Computed values

As measured, LiH3N3C3O3Cl (R3m) has a volume of 11.57 Å³/atom (298 K, diffraction). When rhombohedral LiH$_3$N$_3$C$_3$O$_3$Cl (No. 160) is calculated with MACE-MPA-0 (machine-learned potential), the volume is 12.1 Å³ per atom.
When tetragonal La$_2$Mn$_2$O$_3$Se$_2$ (No. 139) is calculated with LAK, the magnetic moment is 0.00 μB per atom.
We ran PBEsol on rhombohedral lanthanum fluoride selenide (LaSeF) (No. 166) and found that its elastic constant C13 is 34.97 GPa, its elastic constant C33 is 118.4 GPa, its elastic constant C44 is 8.03 GPa, its Poisson's ratio (Hill average) is 0.361, its longitudinal speed of sound in a polycrystal is 3.959 km/s and its transverse speed of sound in a polycrystal is 1.847 km/s.
When orthorhombic K$_2$NaH$_2$F (No. 63) is calculated with r2SCAN, the density is 1.842 g/cm³, the mean distance to the nearest neighbour is 2.506 Å, the lattice constant a is 5.304 Å, the lattice constant b is 15.62 Å, the lattice constant c is 5.319 Å and the mean distance from K to its 6 nearest neighbours is 2.682 Å.
When monoclinic ordered RbLiCdSe$_{0.5}$S$_{1.5}$ (No. 5) is calculated with r2SCAN, the volume is 25.1 Å³ per atom.
When trigonal SrSnSO$_6$ (No. 149) is calculated with BEEF-vdW, the formation energy is -1.61 eV per atom.
As measured, unstrained La2O3 (P-3m1) has a band gap of 5.5 eV (optical edge). We ran HSE06 on A-lanthanum oxide (under uniaxial strain of -1.5% in the [11-20] direction) and found that its theoretical band gap is 5.29 eV.
We ran GFN1-xTB (tight binding) on cooperite (platinum(II) sulfide) (remark: doubtful: it relaxed to a cell whose proportions differ from the given one's by over 8%; without LO-TO splitting) and found that its highest zone-center phonon is 370 cm⁻¹.
We ran LDA on tetragonal HfMo$_5$Ge$_2$ (No. 115) and found that its volume is 15.0 Å³ per atom.
We ran LAK on MgTiCuIn (P4mm) and found that its volume is 18.3 Å³ per atom.
When tetragonal AgCu (No. 129) is calculated with HSE06 (remark: doubtful: it includes the strain energy of another functional's geometry), the formation energy is 0.06 eV per atom.
When hcp aluminum (No. 194) (shear strain of +1.2% between the [1-100] and [0001] directions) is calculated with LDA, the density of states within about 0.2 eV of the Fermi level is 0.406 states/eV per atom, the mean Fermi velocity is 14.93 10⁵ m/s, the energy relative to the unstrained cell is 0.468 meV/atom and the shear stress is 0.543 GPa.
When YTiMoIr2 (I-4m2) is calculated with PBEsol, the volume is 18.8 Å³ per atom.
When orthorhombic Mg$_2$PdO$_4$ (No. 65) is calculated with PBEsol, the static dielectric constant is 8.9.
We ran r2SCAN on rhombohedral Sc$_2$In$_2$Y$_3$N$_7$ (No. 160) and found that its density is 6.191 g/cm³, its mean distance to the nearest neighbour is 2.343 Å, its lattice constant a is 3.356 Å, its lattice constant c is 56.45 Å and its mean distance from the Y site to its 6 nearest neighbours is 2.393 Å.
We ran SevenNet-0 (machine-learned potential) on PbLaZnNbO6 (R3) and found that its bulk modulus is 95 GPa.
We ran r2SCAN on orthorhombic ordered Sn$_{0.75}$Si$_{0.25}$O$_2$ (No. 65) (remark: without LO-TO splitting) and found that its highest zone-center phonon is 814 cm⁻¹.
Measurements on Na3Sb (hexagonal, P63/mmc) find a band gap of 1.1 eV (n-type photocathode). When hexagonal sodium antimonide (No. 194) (under an applied pressure of 2 GPa) is calculated with GW (G₀W₀@HSE06), the theoretical smallest direct gap is 1.694 eV.
When tetragonal Co$_2$HfSi$_2$ (No. 139) (under an applied pressure of 6 GPa) is calculated with PBEsol, the elastic constant C33 is 395.8 GPa, the elastic constant C44 is 131.9 GPa, the Poisson's ratio (Hill average) is 0.273, the longitudinal speed of sound in a polycrystal is 6.553 km/s, the transverse speed of sound in a polycrystal is 3.661 km/s and the elastic Debye temperature is 521.4 K.
When tetragonal Ti$_2$InAlC (No. 123) is calculated with WC, the density of states within about 0.2 eV of the Fermi level is 0.749 states/eV per atom.
When Zr4Ti3VAs4 (C2/m) is calculated with PBEsol, the density of states within about 0.4 eV of the Fermi level is 0.568 states/eV per atom, the shear modulus (Hill average) is 80.40 GPa, the Young's modulus (Hill average) is 205.4 GPa, the highest zone-centre vibration of the computed cell is 354.3 cm⁻¹, the energy of mixing from ZrTiAs and ZrVAs in the I4/mmm structure is -2.249 meV/atom and the Poisson's ratio (Hill average) is 0.278.
We ran HSE06 on orthorhombic MgScPt (No. 63) (remark: without LO-TO splitting) and found that its highest zone-center phonon is 390 cm⁻¹.
We ran PBEsol on trigonal MgZn$_2$S$_2$Se (No. 156) (-0.5% (0001) biaxial strain) and found that its lowest optical phonon at the zone centre (negative if imaginary) is 48.93 cm⁻¹, its mean lattice thermal conductivity at 300 K is 13.07 W/(m K), its lattice thermal conductivity across the c axis at 300 K is 14.54 W/(m K), its lattice thermal conductivity along the c axis at 300 K is 10.12 W/(m K) and its mean lattice thermal conductivity at 300 K with a single isotope of each element is 13.72 W/(m K).
When orthorhombic HfSn$_2$SiO$_8$ (No. 35) is calculated with PBEsol, the long-wavelength refractive index (mean over directions) is 2.104.